Computed values

Hg [P6/mmm] by MS2 -> average volume per atom 23.8 Å³ per atom [lab value: Hg (P21/c): volume = 45.13 Å³/atom (diffraction)]
quartz (SiO2) [P3121] by GGA-PBE -> average volume per atom 12.6 Å³ per atom [lab value: volume = 12.56 Å³/atom (298 K, diffraction)]